Computed values

With DFT-PBEsol, we obtain for LaSe2Tl (R-3m) (same cell size and shape as SmTlSe2) a lowest Γ-point phonon frequency excluding acoustic modes (imaginary reported as negative) of 54.20 cm-1.
With DFT-PBEsol, we obtain for F4H2KTl (I422) a hole effective mass (harmonic mean over directions) of 0.953 m₀, a G_H of 10.99 GPa, a Hill-averaged Young's modulus of 29.34 GPa, an elastic modulus C11 of 44.64 GPa and an elastic modulus C12 of 26.09 GPa.
With DFT-r2SCAN, we obtain for CsSTeY (R3m) an E_f of -1.89 eV per atom.
With PET-MAD-S 1.6+D3(BJ) (machine-learned potential), we obtain for FI2Y (P63/mmc) a lowest Γ-point phonon frequency excluding acoustic modes (imaginary reported as negative) of 17.69 cm-1.
Calculations on Ta3PdZn2 (P4/mmm) with DFT-HSE06 yield a lowest Γ-point phonon frequency excluding acoustic modes (imaginary reported as negative) of 79.47 cm-1.
Calculations on O5SSrTa2 (Cm) with DFT-r2SCAN (remark: doubtful: the cell and its end members may not have kept one structure) yield a mixing energy relative to SrTa2O6 and SrTa2S6 in the P-31m structure of 8.853 meV atom⁻¹.
Calculations on InS2Y (P63/mmc) with DFT-PBEsol yield a static ε_r of 31.9.
Calculations on GaISe (C2/m) with vdW-DF3-opt1 yield a hole effective mass (harmonic mean over directions) of 0.449 m₀.
With SCAN, we obtain for Co2Si (Fm-3m) a density of states within about 0.2 eV of the Fermi energy of 1.180 states/eV per atom, an average Fermi velocity of 3.587 10⁵ m/s and a maximum site-projected spin moment of 0.000 μB.
In the lab, O3Se (tetragonal, P-421c) shows a density of 3.44 g/cm³ (298 K). With DFT-r2SCAN, we obtain for O3Se (Pnna) a mass density of 5.047 g/cm^3, an average nearest-neighbor distance of 1.784 angstrom, a unit-cell edge length a of 4.713 angstrom, a lattice parameter b of 4.533 angstrom, a c lattice constant of 7.821 angstrom and a mean bond length at the Se site for 6-fold coordination of 1.817 angstrom.
Calculations on CSiSnTi (R3m) with DFT-PBEsol yield a calculated energy gap of 0.00 eV.
With DFT-r2SCAN, we obtain for ordered Sn0.5Ge0.5 (P-3m1) a density of states within about 0.2 eV of the Fermi energy of 0.189 states/eV per atom and an average Fermi velocity of 4.439 10⁵ m/s.
With DFT-r2SCAN, we obtain for Ag2Pd3Zn (P4/mmm) a cell volume per atom of 15.3 Å³ per atom.
With DFT-PBEsol, we obtain for ordered Cd0.5Hg0.5InF5 (P-1) an electron effective mass m* of 0.46 m₀.
Calculations on Au5Pt (C2/m) with LDA (VWN) yield a calculated energy gap of 0.00 eV.
Calculations on Ca2Cu2Ga (C2/m) with HSE12s yield a cell volume per atom of 21.6 Å³ per atom.
Calculations on BaScAgS2Se (Cmcm) (at 1 GPa) with PET-OMAD-S (machine-learned potential) yield a cell volume per atom of 22.6 Å³ per atom.
Calculations on C6NbTa5 (P-3m1) with PET-OMat-S (machine-learned potential) (remark: without LO-TO splitting) yield a highest phonon wavenumber at q = 0 (without LO–TO splitting) of 653 cm-1.
With DFT-HSE06, we obtain for AgC2Cu2LiY4 (I4/mmm) a bulk modulus K of 84 GPa.
Calculations on Cs2H6KRh (Fm-3m) with DFT (LDA) yield an E_f of -0.46 eV per atom.
Calculations on HfIr2Zn (Fm-3m) with HISS yield a calculated energy gap of 0.00 eV.
Calculations on Ce2Fe3CoP4 (C222) with DFT-HSE06 (remark: doubtful) yield a density of states within about 0.4 eV of the Fermi energy of 0.425 states/eV per atom.
Calculations on Al2AsCuSe2 (I-4m2) with M05-2X yield a calculated energy gap of 4.44 eV.
With DFT-r2SCAN, we obtain for ordered Sr0.5Ca0.5Si2 (I-4m2) a density of states within about 0.2 eV of the Fermi energy of 0.271 states/eV per atom, a direction-averaged Drude plasma frequency of 3.877 eV, an in-plane Drude plasma frequency of 4.248 eV, a Drude ħω_p (c-axis component) of 3.003 eV, a product of resistivity and electron mean free path, averaged over directions of 23.14 10⁻¹⁶ Ω m² and a ρλ perpendicular to the c-axis of 19.88 10⁻¹⁶ Ω m².
With DFT (LDA), we obtain for HgO4S (Pmn21) a calculated E_g^dir of 1.678 eV.
With HISS, we obtain for ordered ZnSn0.5Si0.5As2 (I-42m) (under an applied pressure of 1.5 GPa) a calculated E_g^dir of 1.248 eV.
With DFT-HSE06, we obtain for ordered Cd0.25Zn0.75Se (P-4m2) ((110) biaxial strain, ε = +1.5%) (remark: without LO-TO splitting) a highest phonon wavenumber at q = 0 (without LO–TO splitting) of 230 cm-1.
With DFT-HSE06, we obtain for AgOSY (R-3m) a calculated E_g^dir of 2.082 eV.
Calculations on O3Rb (P21) with DFT-PBEsol yield a lowest Γ-point phonon frequency excluding acoustic modes (imaginary reported as negative) of -95.20 cm-1.
Calculations on CdMgPbSnTe4 (P2/m) with PET-MAD-S 1.6 (machine-learned potential) yield a cell volume per atom of 30.6 Å³ per atom.
In experiments on Ir3V (Pm-3m), the volume is 13.85 Å³/atom (diffraction). With DFT-HSE06, we obtain for L12 Ir3V a cell volume per atom of 13.6 Å³ per atom.
Experiment gives unstrained InP (F-43m) a band gap of 1.42 eV. With DFT-HSE06, we obtain for InP ((110) biaxial strain, ε = -1.5%) a calculated E_g^dir of 1.429 eV.